DFT results

We ran SG4 on Zr2MnCu (space group Immm, no. 71) (-3% biaxial strain in the (001) plane) and found that its cell volume per atom is 15.8 A^3/atom.
We ran PET-MAD-S 1.6 (machine-learned potential) on Y4CSeS (space group Imma, no. 74) and found that its ΔEf is -1.43 eV per atom.
When K3TaSe4 (space group I-42m, no. 121) is calculated with r2SCAN meta-GGA (remark: doubtful), the hole conductivity effective mass (directional harmonic mean) is 3.996 m_0.
We ran r2SCAN meta-GGA on ZrNb2Mn (space group P4/mmm, no. 123) and found that its cell parameter a is 3.085 angstrom, its cell length c is 7.293 angstrom, its density ρ is 7.944 g/cm³, its mean distance to the closest neighbouring atom is 2.748 angstrom, its shortest Nb–X distance (X in the first shell) is 2.641 angstrom and its longest Nb–neighbour distance in the first coordination sphere is 3.085 angstrom.
We ran DFT (PBEsol) on ZrMnIr (space group Imma, no. 74) (+1.5% biaxial strain in the (001) plane) and found that its cell volume per atom is 15.7 A^3/atom.
When TiPt6Ge6 (space group P6/mmm, no. 191) is calculated with PBEsol+DMFT, the calculated E_gap is 0.00 eV.
We ran DFT-LDA on BiAsOS2 (space group P4/nmm, no. 129) and found that its cell volume per atom is 18.5 A^3/atom.
We ran PBEsol+SOC on CrNi6Pb (space group P4/mmm, no. 123) and found that its density of states within about 0.2 eV of the Fermi energy is 0.960 states/eV per atom, its highest spin magnetic moment among all atomic sites is 1.680 Bohr magnetons and its maximum absolute m_orb over all atomic sites is 0.019 Bohr magnetons.
We ran vdW-DF-cx on LaOsAl4 (space group Pmma, no. 51) (+2.4% biaxial strain in the (010) plane, other dimensions held) and found that its density of states within about 0.4 eV of the Fermi energy is 0.425 states/eV per atom.
We ran SevenNet-0 (machine-learned potential) on LiLaTi2O6 (space group Amm2, no. 38) and found that its ΔEf is -3.07 eV per atom.
When rutile MgF2 (space group P42/mnm) (+2% biaxial strain in the (110) plane) is calculated with DFT (PBEsol), the cell volume per atom is 11.3 A^3/atom. When unstrained MgF2 (P42/mnm) is measured, the volume is 10.88 Å³/atom (diffraction).
When C4H12Br4FeN (space group F-43m, no. 216) is calculated with DD-RSH-CAM, the calculated E_gap is 6.02 eV.